compound, space group, case, functional, remark, result, lab value
NiZnAs, F-43m, -, r²SCAN, -, density of states within about 0.2 eV of the Fermi level 0.433 states/eV per atom; mean Fermi velocity 6.778 10⁵ m/s, -
SiS2, C2/m, -, mBEEF, doubtful: it includes the strain energy of another functional's geometry, energy of formation -0.4 eV per atom, SiS2 (Ibam): formation enthalpy -0.8658 eV/atom (298 K)
HgInTeI, P3m1, +0.8% isotropic strain within the (0001) plane, r2SCAN+D3(BJ), -, mean electron mass 0.14 electron masses, -
YInCO, P6_3mc, -, PBEsol, doubtful, static permittivity 21, -
Cr3CoAl4, P4/mmm, -, r²SCAN, -, net moment 1.2 μB per atom, -
Co3Ni, P6_3/mmc, "under uniaxial strain of -2.4% in the [1-100] direction, other dimensions fixed", PBEsol, -, calculated band gap 0.0 eV, -
HfSc2Cu, P4/mmm, -, PBEsol, -, density of states within about 0.2 eV of the Fermi level 1.050 states/eV per atom; shear modulus (Hill average) 43.96 GPa; Young's modulus (Hill average) 112.9 GPa; elastic constant C11 155.4 GPa; elastic constant C12 43.25 GPa; elastic constant C13 67.34 GPa, -
BaAu2GeS2Se2, P2_12_12, -, M06-2X, -, calculated smallest direct gap 3.731 eV, -
PtPdGe2, Pmn2_1, -0.75% isotropic strain within the (001) plane, LAK, -, calculated band gap 0.0 eV, -
rhombohedral sulphur, -, -, r2SCAN+D3(BJ), -, volume 23 Å³ per atom, "volume 23.56 Å³/atom (183 K, diffraction)"
Cu2Al9, P21/c, -, GAM, -, density of states within about 0.4 eV of the Fermi level 0.347 states/eV per atom, -
Ta3WFe2, P4/mmm, -, MACE-MPA-0 (machine-learned potential), -, volume 15 Å³ per atom, -